Computed values

| formula | symmetry | case | theory | remark | highest zone-center phonon [cm-1] | lab value |
|---|---|---|---|---|---|---|
| TiSiC<sub>2</sub> | P6<sub>3</sub>mc, no. 186 | - | SevenNet-0 (machine-learned potential) | without LO-TO splitting | 757 | - |
| CSi<sub>5</sub>N<sub>8</sub> | R-3m, no. 166 | - | MACE-MPA-0 (machine-learned potential) | without LO-TO splitting | 934 | - |
| cubic silicon nitride | - | - | GGA-PBEsol | without LO-TO splitting | 954 | Si3N4 (P63/m): highest zone-centre phonon = 1047 cm⁻¹ (Raman) |
| GeSi3 | P3m1 | at 1 GPa | SevenNet-l3i5 (machine-learned potential) | without LO-TO splitting | 427 | Si0.75Ge0.25 (diamond-type random alloy, Fd-3m): highest zone-centre phonon = 502 cm⁻¹ (film, 300 K, Raman scattering) |
| Li<sub>4</sub>H<sub>3</sub>O<sub>3</sub>Br | P2<sub>1</sub>/m, no. 11 | - | GGA-PBE | without LO-TO splitting | 3670 | - |
| C | Fd-3m | +3% biaxial strain in the (110) plane, other dimensions held | GFN1-xTB (tight binding) | without LO-TO splitting | 1276 | unstrained C (diamond, Fd-3m): highest zone-centre phonon = 1332 cm⁻¹ (single crystal, Raman) |
| zirconium tungsten oxide ZrWO<sub>5</sub> | Pmn2<sub>1</sub>, no. 31 | - | MACE-MPA-0 (machine-learned potential) | without LO-TO splitting | 883 | - |
| Ti-Mo compound TiMo | Pm-3m, no. 221 | - | SevenNet-0 (machine-learned potential) | without LO-TO splitting | 154 | - |
| MnFe4Pt2Co3 | Pm | - | PET-OMat-S (machine-learned potential) | without LO-TO splitting | 281 | - |
| ordered In<sub>0.5</sub>Ga<sub>0.5</sub>S<sub>0.5</sub>Se<sub>0.5</sub> | P-3m1, no. 164 | +2.4% equibiaxial strain in (0001) | PBE+D3(BJ) | without LO-TO splitting | 288 | - |
| nickel zinc germanide NiZnGe<sub>2</sub> | P-3m1, no. 164 | - | PET-OMat-S (machine-learned potential) | without LO-TO splitting | 262 | - |
| alpha-sodium disulfide | P-62m, no. 189 | pressure: 0.5 GPa | DFT-LDA | doubtful; without LO-TO splitting | 472 | NaS (P63/mmc) at ambient pressure: highest zone-centre phonon = 450 cm⁻¹ (powder, Raman) |